Q: What does r2SCAN+rVV10 give for Fr2HF (space group I41/amd)?
A: The calculated VBM–CBM gap is 2.90 eV.

Task: estimate the r2SCAN+rVV10 result for BaSrSb3 (space group Pnna).
Answer: formation enthalpy -0.97 eV atom⁻¹

Task: estimate the r2SCAN+rVV10 result for Li2AgAsI6 (space group R3).
Answer: calculated direct band gap 2.11 eV and calculated fundamental gap including spin–orbit effects 1.77 eV

Q: What does DFT-r2SCAN give for Sr8RhPdAu2 (space group P2/m) (remark: metallic, and in good metals electrons carry most of the heat)?
A: The Pugh ratio (K/G) is 2.24, the vl is 2.85 km/s, the transverse acoustic velocity is 1.51 km/s, the mean sound speed is 1.68 km/s, the Debye temperature θD is 147 K and the minimum lattice thermal conductivity is 0.28 W m-1 K-1.

Task: estimate the r2SCAN+U result for Cu2FeO4 (space group I41/amd).
Answer: Vzz(Cu) -13.8 ×10²¹ V/m², asymmetry parameter of the electric field gradient at Cu 0.12, Cu NQCC (absolute value) 73.6 MHz, highest pure quadrupole resonance frequency of copper 36.9 MHz, Vzz(Fe) -3.08 ×10²¹ V/m² and asymmetry parameter of the electric field gradient at Fe 0.00

Task: estimate the DFT-r2SCAN result for the 99Ru Mössbauer spectrum of La6RuAg2 (space group P21/c).
Answer: isomer shift (IS) at the Ru site relative to Ru metal 0.12 mm/s, ruthenium nuclear quadrupole coupling e²Qq 1.03 mm/s, Vzz(Ru) 13.3 ×10²¹ V/m² and asymmetry parameter of the electric field gradient at Ru 0.94

Experiment gives Ti2ReB2 (P4/mbm) a volume of 11.09 Å³/atom (diffraction).
Task: estimate the DFT-r2SCAN result for Ti2ReB2 (space group P4/mbm).
Answer: volume per atom 11.1 Å3/atom

Task: estimate the DFT-r2SCAN result for SrY2Ag2 (space group P4/mbm).
Answer: volume per atom 28.5 Å3/atom

Q: What does DFT-r2SCAN give for LaRu (space group P63/mmc)?
A: The worst-axis ρ0λ is 31.3 ×10⁻¹⁶ Ω m².

Q: What does r2SCAN+rVV10 give for La3AgGeSe7 (space group P63)?
A: The minimum germanium–selenium bond distance d_min is 2.32 Å, the minimum silver–selenium bond distance d_min is 2.55 Å and the minimum lanthanum–selenium bond distance d_min is 3.03 Å.

Task: estimate the r2SCAN+rVV10 result for SrMg2BiSb (space group P3m1).
Answer: minimum magnesium–antimony bond distance d_min 2.89 Å, minimum magnesium–bismuth bond distance d_min 2.91 Å and minimum strontium–antimony bond distance d_min 3.39 Å

Task: estimate the r2SCAN+U result for NdCoB5O10 (space group P21/c).
Answer: b-axis hole effective mass 22 m0 and effective mass of holes at 8° to the c-axis 28 m0